Calculated properties

PBEsol predicts that NbPt [Pm-3m] has a formation energy of -0.28 eV per atom. TASK predicts that anatase (TiO2) (+1.5% shear strain between [001] and [110]) has a computed smallest direct gap of 3.333 eV. Experiment gives unstrained TiO2 (anatase, I41/amd) a smallest direct gap of 3.98 eV (experiment quoted from earlier work). rVV10 predicts that Pt2VSnSe8 [P2/m, No. 10] has a formation energy of -0.37 eV per atom. MS2 gives Zn2PbSeTe2 [P3m1, No. 156] (remark: doubtful: it includes the strain energy of another functional's geometry) a formation energy of -0.31 eV per atom. BEEF-vdW predicts that antiperovskite AlYb3C has a reflectance at 589 nm of 46.17 %, a refractive index at 589 nm of 1.242, an extinction coefficient at 589 nm of 2.050, a refractive index at 193 nm of 0.598 and an extinction coefficient at 193 nm of 1.124. r2SCAN gives Ir2Ni2Ge3Si [Pm] (+3% biaxial strain in the (010) plane, other dimensions held) a mean distance to the nearest neighbour of 2.435 Å, a shortest distance from Si to its first shell of neighbours of 2.397 Å and a longest distance from Si to its first shell of neighbours of 2.542 Å. HSE06 predicts that ZnAgCr4S8 [F-43m, No. 216] has a formation energy of -0.90 eV per atom. HSEsol predicts that Pt4S [P-421c, No. 114] has a density of states within about 0.2 eV of the Fermi level of 0.235 states/eV per atom. LDA gives Sc4Bi2PSe [P4/mmm] a density of states within about 0.2 eV of the Fermi level of 0.300 states/eV per atom. MACE-MPA-0 (machine-learned potential) gives Ga2Pd4Mg3 [P-3m1, No. 164] a volume of 15.9 Å³ per atom. r²SCAN+D3(BJ) gives CH3Cl3Sn [Pnma] (at 2 GPa) a volume of 16.7 Å³ per atom. When CH3Cl3Sn (Pnma) at ambient pressure is measured, the volume is 20.38 Å³/atom (293 K, diffraction). LDA gives Ni2IrSi4 [R-3m, No. 166] a density of states within about 0.2 eV of the Fermi level of 0.306 states/eV per atom. PBEsol gives C15 Al2U (+3% uniaxial strain along [001], other dimensions held) a mean distance to the nearest neighbour of 2.849 Å, a shortest distance from Al to its first shell of neighbours of 2.691 Å and a longest distance from Al to its first shell of neighbours of 2.731 Å. LDA gives SnS2O8 [C2/m, No. 12] an electron effective mass of 0.73 electron masses. HSE06 gives Bi2SnZr6 [P-62m, No. 189] a computed band gap of 0.00 eV. LDA gives TaZrSc2N4 [P2/m, No. 10] (+0.75% uniaxial strain along [001]) a computed band gap of 0.00 eV. PBEsol gives Zn2Ni4ZrGe [P4/mmm, No. 123] a computed band gap of 0.00 eV. r2SCAN predicts that Al6Zn6Y2La [Fmmm, No. 69] has a volume of 18.7 Å³ per atom. r2SCAN gives AlInCoRh [F-43m, No. 216] a computed band gap of 0.00 eV. r2SCAN predicts that VTeS [P2/m, No. 10] (spins ferromagnetic) (remark: doubtful: it includes the strain energy of another functional's geometry) has a formation energy of -0.74 eV per atom. rMS-RPBEl gives Hf3ScC2Te2 [P-3m1, No. 164] (P-3m1 order with 0% unlike pairs) (remark: doubtful: it includes the strain energy of another functional's geometry) a formation energy of -0.90 eV per atom. r2SCAN predicts that MoV2Ge2 [P4/mbm, No. 127] (-1% biaxial strain in the (110) plane) has a strain normal to the (110) plane of 0.845 %. GFN1-xTB (tight binding) predicts that Zr3Se2 [I4/mmm, No. 139] (at 3 GPa) has a density of states within about 0.2 eV of the Fermi level of 2.945 states/eV per atom. PBEsol gives ErCsS2 [R-3m, No. 166] a density of 5.459 g/cm³, a mean distance to the nearest neighbour of 2.901 Å, a lattice constant a of 4.038 Å, a lattice constant c of 23.55 Å and a mean distance from the Er site to its 6 nearest neighbours of 2.726 Å. Experiment gives it a = 4.039, c = 24.017 Å. HISS predicts that C6H4F8N2O6 [P-1] (+1.6% biaxial strain in the (100) plane, other dimensions held) (remark: doubtful) has an electron effective mass of 8.21 electron masses. LDA gives ZrTaNi2Au2Al2 [P3m1] a volume of 15.3 Å³ per atom. PBEsol predicts that MoVP2 [P63/mmc, No. 194] (on the lattice of MnMoP2) has a bulk modulus of 247 GPa. optB88-vdW predicts that AgPd2Mg [P4/mmm, No. 123] has a formation energy of -0.47 eV per atom. LDA gives AlO [P41212, No. 92] (on the lattice of GaO) a hole mass (harmonic mean over directions) of 2.322 m_e. optB88-vdW gives Al4GaBP6 [Cm, No. 8] an electron effective mass of 0.36 electron masses. PBEsol predicts that Hg3MnSe4 [P-43m, No. 215] (+1% biaxial strain in the (111) plane) has a mean in-plane stress, positive in tension of 0.805 GPa. HSE12 predicts that SnGe4C7 [P3m1] has a computed band gap of 0.00 eV.